Simulation summary

When famatinite InGa₃As₄ is calculated with r²SCAN+rVV10, the heat of formation is -0.41 eV per atom. We ran r²SCAN on the Li2 Mg1 Ni1 O4 (101̄) surface (space group P2/c, no. 13) (no spin) and found that its specific surface energy is 1.20 J/m². When Ho1 Li1 Se2 (space group R3̄m, no. 166) is calculated with r²SCAN+rVV10, the density is 6.07 g/cm³ and the E_hull (compound itself excluded from the hull) is -66 meV per atom. When Al1 In1 Na2 Sn4 (space group P2₁, no. 4) is calculated with r²SCAN+rVV10, the bulk modulus B0 is 41 GPa. We ran r²SCAN on Ni1 Zn2 (space group Cmmm, no. 65) and found that its bulk modulus B0 is 143 GPa. We ran r²SCAN on the (150) surface of Li10Au3Zn4GaAl2As10 (space group C2) and found that its specific surface energy is 0.56 J/m². When Cs3 O8 P2 Sc1 (space group P3̄m1, no. 164) is calculated with HSE06, the computed bandgap energy is 6.08 eV. We ran r²SCAN on magnesium cobaltite (space group P4₁22, no. 91) (remark: without scattering by spins) and found that its lattice thermal conductivity along the a axis at 300 K from the Boltzmann transport equation with r2SCAN is 30.47 W/m·K, its r2SCAN lattice thermal conductivity κL in the b direction at 300 K from the phonon Boltzmann equation is 30.47 W/m·K, its κph ∥ c (300 K, BTE, r2SCAN) is 32.13 W/m·K, its isotopically pure average lattice thermal conductivity at 300 K (r2SCAN, BTE) is 31.27 W/m·K and its maximum directional lattice thermal conductivity at 300 K from the Boltzmann transport equation with r2SCAN is 32.13 W/m·K. When the Ir4 Os1 Pt1 Sb6 Ta3 Y3 (0001) surface (space group P6̄2m, no. 189) is calculated with r²SCAN, the specific surface energy is 1.06 J/m². When Hf1 O4 Sn1 (space group Pmmm, no. 47) is calculated with HSE06, the lattice thermal conductivity along the most conductive direction at 300 K from the Boltzmann transport equation with HSE06 is 39.11 W/m·K. We ran r²SCAN on S6 Tb3 Zr1 (space group Pnnm, no. 58) and found that its smallest principal plasma frequency is 0.91 eV, its ωp (maximum over directions) is 3.02 eV, its vF (rms) is 3.26 10⁵ m/s, its ρ0λ is 58.1 10⁻¹⁶ Ω m², its (ρλ)_min (best transport axis) is 25.4 10⁻¹⁶ Ω m² and its ρ0λ along the worst transport axis is 175.6 10⁻¹⁶ Ω m². When B1 Br1 Eu2 N2 (space group R3̄m, no. 166) is calculated with r²SCAN (remark: the magnetic order is undecided), the total magnetic moment per atom is 2.33 Bohr magnetons per atom. When the As2 Pt2 Sr1 (101) surface (space group I4/mmm, no. 139) is calculated with r²SCAN, the specific surface energy is 0.41 J/m². When AlSb (F-43m) is measured, the band gap is 1.6 eV (sphalerite, 298 K). We ran HSE06 on cubic aluminium antimonide and found that its computed bandgap energy is 1.76 eV. When Ni4 O17 Pr8 (space group C2, no. 5) is calculated with r²SCAN+U, the G is 73 GPa and the elastic modulus is 190 GPa. When As4 Ba2 Cd3 Mg1 (space group P4̄m2, no. 115) (carriers: both) is calculated with HSE06 with spin-orbit coupling where it matters, averaged at 300 K, over all directions, the average hole effective mass (HSE06) is 0.23 m₀. When As1 Ga1 S1 Zn1 (space group Pmm2, no. 25) (carriers: holes) is calculated with HSE06 with spin-orbit coupling where it matters, averaged at 300 K, over all directions, the average hole effective mass (HSE06) is 0.25 m₀. When ScAl2N3 (space group Cmc21) is calculated with r²SCAN, the largest squared coupling factor of the longitudinal thickness mode is 19.7 %, the d33,max is 19.8 pC/N, the largest e33 over all crystal orientations is 2.67 C m⁻², the largest transverse piezoelectric stress coefficient e31,f of a film clamped in plane is 2.41 C m⁻², the maximum longitudinal piezoelectric voltage coefficient is 103.6 mV m/N and the maximum energy harvesting figure of merit e31,f²/ε is 36.8 GPa. When B8 Ta9 (space group I4̄m2, no. 119) is calculated with r²SCAN, the volume is 11.7 Å3/atom. We ran isotropic Eliashberg theory in PBEsol on B2 Ho1 Ru1 (space group Pnma, no. 62) and found that its superconducting critical temperature Tc from the isotropic Eliashberg equations is 16.6 K. When O7 Sn4 (space group P4₂/m, no. 84) is calculated with r²SCAN, the bulk modulus B0 is 133 GPa. Experiment gives KFeO2 (Pbca) a formation enthalpy of -691 kJ/mol (298 K, thermochemical tables). When potassium monoferrite (space group Pna2₁, no. 33) is calculated with r²SCAN+U, the heat of formation is -1.79 eV per atom. When CsPtBS3 (space group Cmcm) is calculated with HSEsol, the volume is 25.8 Å3/atom. When Bi3As5O12 (space group P1) is calculated with r²SCAN, the high-frequency dielectric constant ε∞ (r2SCAN) is 4.59. We ran G0W0 with spin-orbit coupling on Ag3 Se3 Y1 (space group R3̄, no. 148) and found that its computed bandgap energy is 1.56 eV. We ran r²SCANh on HfW2O8 (space group C2/c) and found that its heat of formation is -2.67 eV per atom. When B1 Se3 W1 (space group P3m1, no. 156) (temperature: 300) is calculated with Boltzmann equation in r²SCAN+rVV10, the isotropically averaged lattice contribution to the thermal conductivity at 300 K (vdW-corrected r2SCAN) is 50.8 W/m·K, the lattice thermal conductivity along the least conductive direction at 300 K (BTE, r2SCAN) is 0.82 W/m·K, the κL,max/κL,min at 300 K (r2SCAN, BTE) is 93.04, the mean relative spectral width of the phonon modes at 300 K from Boltzmann transport theory at the r²SCAN level is 0.20 % and the coherence fraction κC/(κP + κC) at 300 K from r2SCAN BTE calculations is 0.12 %. When As2 Ga3 Li1 Se2 (space group P4̄m2, no. 115) is calculated with r²SCAN, the high-frequency dielectric constant ε∞ (r2SCAN) is 7.81. When Co1 H3 Ni5 (space group P31m, no. 157) is calculated with r²SCAN, the heat of formation is 0.05 eV per atom. When the Bi1 La2 Na1 S1 Se1 (011̄2) surface (space group P3̄m1, no. 164) is calculated with r²SCAN+rVV10, the specific surface energy is 0.69 J/m². We ran r²SCAN on Al2 La4 Mg1 O12 Si1 (space group R3̄, no. 148) and found that its computed bandgap energy is 4.46 eV. We ran HSE06 on Cd1 Hg2 K2 S4 (space group Pbcn, no. 60) and found that its computed bandgap energy is 2.97 eV.